DFT results

InSe, 2D sheet by PET-OMAD-S (machine-learned potential) → average in-plane Young's modulus Y2D 21.00 N/m
h-BN in #194, +3% biaxial strain in the (0001) plane by GFN1-xTB (tight binding) → calculated bandgap 3.07 eV; vs experimental value: unstrained BN (hexagonal, P63/mmc): band gap 6.4 eV (approximate)
hexagonal Ga₂NP in #187 by rev-vdW-DF2 → formation enthalpy 0.34 eV/atom
rhombohedral Ag₂Cu₂Al in #160, +1.6% biaxial strain in the (0001) plane by DFT (PBEsol) → electronic density of states near the Fermi level (within about 0.2 eV) 0.310 states/eV per atom, energy difference ΔE with respect to the unstrained lattice 4.513 meV per atom, average in-plane normal stress (+ tensile, − compressive) 3.171 GPa
rhombohedral Pb₃ZnSSe₃ in #160 by PBEsol0 → calculated minimum vertical band gap 2.630 eV
layered perovskite Sr₂VO₄ by DFT (PBE) → total magnetic moment per atom 0.12 μB per atom
monoclinic In₂GaAl₃N₆ in #8, -0.75% biaxial strain in the (001) plane by DFT (PBE) → unit cell dimension a 12.02 Å, b-axis length 3.249 Å, cell parameter along the c axis 7.840 Å, crystal density 5.201 g/cm³, mean nearest-neighbor separation 1.950 Å, shortest In–X distance (X in the first shell) 2.105 Å
trigonal ordered W₀.₅Mo₀.₅S₀.₇₅Se₁.₂₅ in #156, at 6 GPa by PBE+D3(BJ) → static relative permittivity 15.0
orthorhombic Ga₃YN₄ in #38 by DFT (PBEsol) → crystal density 5.678 g/cm³, mean nearest-neighbor separation 1.981 Å, unit cell dimension a 3.310 Å, b-axis length 6.704 Å, cell parameter along the c axis 9.332 Å, mean distance between the yttrium site and the 4 closest atoms 2.164 Å
rhombohedral SrMgSe₂ in #166, -1.5% biaxial strain in the (0001) plane by HSE06@PBE → calculated minimum vertical band gap 3.479 eV
rhombohedral ordered Sn₀.₁Si₀.₄Ge₀.₅ in #160, -1% biaxial strain in the (0001) plane by DFT (PBE) → εzz (z normal to the (0001) plane) 0.443 %
trigonal SnHf₃O₈ in #156, -2% biaxial strain in the (10-10) plane by HSE06@PBE → calculated minimum vertical band gap 5.556 eV
Pt₃SSe₅, 2D sheet by DFT-LDA (remark: doubtful) → electron affinity (EA) 4.49 eV
zinc-blende GaSb in #216, -0.8% uniaxial strain along [001] by PET-OMat-S (machine-learned potential) (remark: without LO-TO splitting) → ω_max(Γ) 212 cm^-1; vs experimental value: unstrained GaSb (zinc blende, F-43m): highest zone-centre phonon 225.6 cm⁻¹ (Raman scattering)
MnMgSSe, sheet, on the lattice of MnFeSSe by hybrid DFT (HSE06) → total magnetic moment per atom 1.25 μB per atom
rutile SnO₂, +3.6% shear strain between [001] and [100] by DFT-LDA → energy difference ΔE with respect to the unstrained lattice 4.513 meV per atom, shearing stress 3.369 GPa